Simulation summary

* LaNiO6Br (P312), spins 120° spiral: LDA (remark: doubtful: this method may have relaxed the cell to another structure than the given one) calculated band gap 0.17 eV
* Ti$_5$Ge$_3$Se (No. 193): MACE-MPA-0 (machine-learned potential) lowest optical phonon at the zone centre (negative if imaginary) 36.33 cm⁻¹
* Rb2GeBr3Cl2I (Cm), Cm order with 60% unlike pairs: PBEsol volume 31.9 Å³ per atom
* NiO (No. 221): PBEsol (remark: not the ground state; doubtful: the cell isn't fully relaxed) density of states within about 0.2 eV of the Fermi level 1.140 states/eV per atom, mean Fermi velocity 2.149 10⁵ m/s, spin polarisation near the Fermi level -45.37 %, largest spin moment on one atom 1.418 μB; vs experiment: NiO (rocksalt (cubic), antiferromagnetic, Fm-3m): ordered moment 1.77 μB (for Ni)
* CsNpAgS3 (Cmcm), +2.4% biaxial strain in the (001) plane: PBEsol lattice constant a 4.149 Å, lattice constant b 15.46 Å, lattice constant c 10.20 Å, density 5.830 g/cm³, mean distance to the nearest neighbour 2.680 Å, shortest distance from Ag to its first shell of neighbours 2.442 Å; vs experiment: CsNpAgS3 (Cmcm): a = 4.077 Å (single crystal, 100 K, single-crystal X-ray diffraction, on the paper's own axes)
* Hg$_3$ZnSTe$_3$ (No. 160), +1.8% [11$\bar{2}$0]/[0001] shear strain: GW (G0W0 from r2SCAN) calculated band gap 0.33 eV
* DyPtSb (No. 119), uniaxial strain ∥ [001]: -1%: PBEsol+SOC density of states within about 0.4 eV of the Fermi level 1.841 states/eV per atom, largest spin moment on one atom 4.632 μB, largest orbital moment on one atom, in size 2.572 μB
* HgGa$_6$Al (No. 123), at 10 GPa: MS2 (remark: doubtful) density of states within about 0.2 eV of the Fermi level 0.306 states/eV per atom
* InBN$_2$ (No. 160): PBEsol hole mass (harmonic mean over directions) 0.333 m_e
* Pb2MgSeTe2 (I4/mmm): PET-OMat-S (machine-learned potential) formation energy -0.56 eV per atom
* PuIn$_3$ (No. 123): r2SCAN (remark: not the ground state) magnetic moment 0.00 μB per atom
* Ir$_4$Mn (No. 12): PBEsol density of states within about 0.4 eV of the Fermi level 0.953 states/eV per atom, largest spin moment on one atom 2.229 μB